Calculated properties

- InGa3P3Sb in #156: AM05 mean atomic volume 23.5 Å³ per atom
- TaPtAl in F-43m: PBEsol (remark: doubtful) static dielectric constant κ 29.8
- YCuSe2 in #156: PBEsol mean atomic volume 22.3 Å³ per atom
- Co4S3OCl4 in #156: r2SCAN+rVV10 C33 31.07 GPa, C44 6.31 GPa, Poisson's ratio (Voigt–Reuss–Hill average) 0.262
- Sc2Se2Te in #71: GAM hole effective mass (harmonic mean over directions) 0.263 m_0, Hill-averaged shear modulus GH 23.53 GPa, isotropic Young's modulus in the Voigt–Reuss–Hill (VRH) scheme 58.55 GPa, Poisson's ratio (Voigt–Reuss–Hill average) 0.244, longitudinal sound speed in the polycrystalline material 3.995 km/s
- BaSrSTe in #160: PET-MAD-S 1.6 (machine-learned potential) bulk modulus B0 40 GPa
- Cd3ZnO4 in #215, (110) biaxial strain, ε = -0.5%: HSE06 calculated VBM–CBM gap 1.22 eV [measured: unstrained Cd3ZnO4 (alloy, Fm-3m): optical gap = 2.8 eV]
- hafnium(IV) oxide (HfO2) in #29, -3% [001] uniaxial strain: r2SCAN0 calculated lowest direct band-gap energy E_dir 7.446 eV [measured: unstrained HfO2 (phase not stated): smallest direct gap = 5.9 eV]
- Lu3YO6 in P3m1: PET-OMat-S (machine-learned potential) mean atomic volume 12.9 Å³ per atom
- LiHgI3 in #12: r2SCAN+D3(BJ) mean atomic volume 36.7 Å³ per atom
- Sc6Si2GeSe3 in #12: PBEsol longitudinal sound speed in the polycrystalline material 5.643 km/s, transverse sound velocity vt of the polycrystalline aggregate 3.148 km/s, Debye temperature from elastic constants 385.3 K
- ScBiS in #129: r2SCAN DOS within ~0.2 eV of EF 0.100 states/eV per atom